When As4Te3S3 (P21/m) is calculated with r2SCAN+rVV10, the shear modulus G is 9 GPa and the Young modulus is 25 GPa.

We ran r2SCAN+rVV10 on NdScGe (I4/mmm, #139) and found that its shear modulus G is 49 GPa and its Young modulus is 121 GPa.

We ran DFT (r2SCAN) on purple plague (AuAl<sub>2</sub>) (Fm-3m, #225) and found that its shear modulus G is 45 GPa and its Young modulus is 119 GPa.

As measured, MgB2 (P6/mmm) has a shear modulus of 115.6 GPa (polycrystal, 295 K, resonant ultrasound spectroscopy) and a Young's modulus of 273.5 GPa (ceramic, resonant ultrasound spectroscopy). We ran DFT (r2SCAN) on AlB2-type MgB2 (P6/mmm) and found that its shear modulus G is 128 GPa and its Young modulus is 300 GPa.

We ran DFT (r2SCAN) on YMn8Fe4 (Cm) and found that its shear modulus G is 65 GPa and its Young modulus is 154 GPa.

When sodium iron double tungstate (P2/c, #13) is calculated with r2SCAN+U, the shear modulus G is 50 GPa and the Young modulus is 129 GPa.

When Ca<sub>4</sub>GeO<sub>6</sub> (R-3c, #167) is calculated with DFT (r2SCAN), the shear modulus G is 71 GPa and the Young modulus is 178 GPa.

We ran DFT (r2SCAN) on MgCu2-type ScNi<sub>2</sub> and found that its shear modulus G is 68 GPa and its Young modulus is 178 GPa.

We ran DFT (r2SCAN) on Bi<sub>24</sub>Ta<sub>2</sub>O<sub>41</sub> (P222, #16) and found that its shear modulus G is 29 GPa and its Young modulus is 73 GPa.

We ran r2SCAN+rVV10 on Ba<sub>2</sub>InO<sub>3</sub>Cl (P4/nmm, #129) and found that its shear modulus G is 37 GPa and its Young modulus is 97 GPa.

When TlIn<sub>3</sub>S<sub>5</sub> (C2/m, #12) is calculated with r2SCAN+rVV10, the shear modulus G is 19 GPa and the Young modulus is 49 GPa.

We ran DFT (r2SCAN) on Ba<sub>2</sub>(CN<sub>2</sub>)F<sub>2</sub> (Cmce, #64) and found that its shear modulus G is 23 GPa and its Young modulus is 61 GPa.